First-principles data

- monoclinic TiNb<sub>5</sub>N<sub>3</sub> (Cm, #8): vdW-DF3-opt2 volume 13.2 Å³ per atom
- rhombohedral NbS<sub>2</sub> (R-3m, #166), -0.5% biaxial strain in the (0001) plane: GFN1-xTB (tight binding) volume 15.9 Å³ per atom
- monoclinic GaAl<sub>2</sub>BAs<sub>4</sub> (Pm, #6): GGA-PBEsol volume 20.2 Å³ per atom
- AlB2-type MnB<sub>2</sub>, +0.75% uniaxial strain along [1-100]: MACE-MPA-0 (machine-learned potential) volume 7.2 Å³ per atom; vs experiment: unstrained MnB2 (P6/mmm): volume = 7.93 Å³/atom (diffraction)
- trigonal AgScMnCl<sub>6</sub> (P312, #149): r²SCAN volume 23.7 Å³ per atom
- tetragonal Ti<sub>3</sub>Au (I4/mmm, #139): PET-MAD-S 1.6 (machine-learned potential) volume 16.8 Å³ per atom; vs experiment: Ti3Au (Pm-3m): volume = 17.83 Å³/atom (diffraction)
- triclinic AlClBr<sub>2</sub> (P1, #1): rVV10 volume 26.0 Å³ per atom
- tetragonal Ta<sub>2</sub>Si<sub>3</sub>C<sub>4</sub>Ge (I-4m2, #119), -1.5% biaxial strain in the (110) plane: PET-OMat-S (machine-learned potential) volume 13.7 Å³ per atom
- rhombohedral RbLuTe<sub>2</sub> (R-3m, #166): r²SCAN volume 36.3 Å³ per atom
- rhombohedral CoPt<sub>3</sub> (R-3m, #166): GGA-PBEsol volume 14.1 Å³ per atom; vs experiment: CoPt3 (Pm-3m): volume = 14.06 Å³/atom (diffraction)
- orthorhombic V<sub>2</sub>Mn<sub>3</sub>Al (Cmmm, #65), -0.8% uniaxial strain along [100]: r²SCAN (remark: doubtful) volume 13.6 Å³ per atom
- tetragonal Ag<sub>2</sub>Au (I4/mmm, #139): DFT-LDA volume 16.3 Å³ per atom
- IrRuPt2O8 (Immm): GGA-PBEsol (remark: doubtful) volume 10.6 Å³ per atom
- tetragonal IrNi (P4/mmm, #123): r²SCAN+rVV10 volume 12.3 Å³ per atom
- hexagonal CaNbB<sub>4</sub> (P6/mmm, #191): AM05 volume 10.3 Å³ per atom
- orthorhombic BaTeBr (Immm, #71): PET-OMAD-S+D3(BJ) (machine-learned potential) volume 34.8 Å³ per atom